Formula  Symmetry  System  Functional  Remark  Calculated VBM–CBM gap [eV]  expt.
CoNiCu2  P3m1  -3% biaxial strain in the (0001) plane  DFT-LDA  -  0.00  -
tetragonal AgTlBi<sub>2</sub>O<sub>7</sub>  I-4m2  at 2.5 GPa  HSE06 hybrid DFT  -  0.00  -
orthorhombic KThCuS<sub>3</sub>  Cmcm  -  r2SCAN meta-GGA  -  2.26  optical gap 2.95 eV (at an unstated temperature, by optical spectroscopy)
rhombohedral NbVC<sub>2</sub>  R-3m  -  r2SCAN meta-GGA  -  0.00  -
orthorhombic WRuIr<sub>2</sub>O<sub>8</sub>  Cmmm  -1% biaxial strain in the (010) plane  r2SCAN meta-GGA  -  0.00  -
orthorhombic InGa<sub>2</sub>P<sub>3</sub>  Imm2  +2% biaxial strain in the (001) plane, other dimensions held  HSE06@PBE  -  1.80  -
monoclinic YGaAlN<sub>3</sub>  Cm  -  GW (G₀W₀@PBE)  -  3.46  -
hexagonal In<sub>2</sub>SeS  P6<sub>3</sub>mc  at 4 GPa  PBE+D3(BJ)  -  0.78  -
rhombohedral RuPdSi<sub>4</sub>  R-3m  on the lattice of RuCoSi4  DFT (PBE)  -  0.00  -
monoclinic NbCr<sub>3</sub>C<sub>4</sub>  C2/m  spins alternating (010) planes  DFT (PBE)  -  0.00  -
RuO4  C2/c  at 2 GPa  HSE06@PBE  -  3.54  -
β-BiI  C2/m  +2.25% uniaxial strain along [100]  PBE+D3(BJ)  -  0.68  unstrained BiI (C2/m): band gap 0.09 eV (ARPES)
hexagonal delafossite ScCuO<sub>2</sub>  -  -  GW (G₀W₀@PBE)  -  3.53  ScCuO2 (3-layer polytype, R-3m): optical gap 3.88 eV (powder, UV-vis absorption spectra)
orthorhombic MoW<sub>3</sub>S<sub>8</sub>  Imm2  +2.4% uniaxial strain along [001]  GFN1-xTB (tight binding)  -  1.64  Mo0.25W0.75S2 (alloy, P63/mmc): optical gap 1.9 eV (1 layer, reflectance contrast at room temperature)
KBr  Pm-3m  at 4 GPa  GW (G₀W₀@PBE)  -  7.06  KBr (Fm-3m) at ambient pressure: band gap 7.5 eV
In2PSb  P3m1  +1.5% uniaxial strain along [0001], other dimensions held  DFT-LDA  -  0.00  -
8H-ZnS  -  +1.6% biaxial strain in the (0001) plane  HSE06@PBE  -  3.14  unstrained ZnS (8H, P63mc): band gap 3.83 eV
trigonal MoSiC<sub>2</sub>  P3m1  +0.8% biaxial strain in the (0001) plane  DFT-LDA  -  0.00  -
Cu4SnP4  P-43m  -  PBE+D3(BJ)  -  0.00  -
In  R-3m  -  optB88-vdW  -  0.00  In (I4/mmm): band gap 0 eV (a metal, no gap)
cubic Sr<sub>2</sub>MgReO<sub>6</sub>  Fm-3m  at 20 GPa  DFT (PBE)  -  0.00  -
hexagonal LiScS<sub>2</sub>  P-6m2  -  GW (G₀W₀@PBE)  -  2.53  -
monoclinic Ga<sub>5</sub>AlAs<sub>6</sub>  Cm  -0.5% biaxial strain in the (001) plane  DFT (PBE)  -  0.38  -
BiInTa2Se8  P2  at 1 GPa  optB88-vdW  -  0.00  -
Sc2InGaO6  P-3m1  +2% biaxial strain in the (0001) plane, other dimensions held  r2SCAN0  -  4.47  -
CdSiAs2  P3m1  -  rev-vdW-DF2  -  0.00  CdSiAs2 (I-42d): band gap 1.55 eV
tetragonal BaPb<sub>2</sub>Sn<sub>3</sub>O<sub>9</sub>  P4/mmm  -  PBE0@PBE  -  3.56  -
orthorhombic Ca<sub>2</sub>CdGeO<sub>5</sub>  Pmm2  +4.5% shear strain between [100] and [001]  DFT-LDA  -  1.89  -
orthorhombic Co<sub>3</sub>Pd<sub>2</sub>Ge<sub>2</sub>Si<sub>3</sub>  Cmmm  -  AM05  -  0.00  -
monoclinic InGa<sub>2</sub>AlO<sub>6</sub>  Cm  +0.75% biaxial strain in the (010) plane  optB88-vdW  -  1.85  -
Pb2BiNbO6  Amm2  -1% biaxial strain in the (010) plane  DFT (PBE)  -  1.99  -
orthorhombic WMoO<sub>6</sub>  Pmm2  +0.5% biaxial strain in the (010) plane  DFT-LDA  doubtful: the gap is so narrow that the bands may be crossed or inverted  0.14  -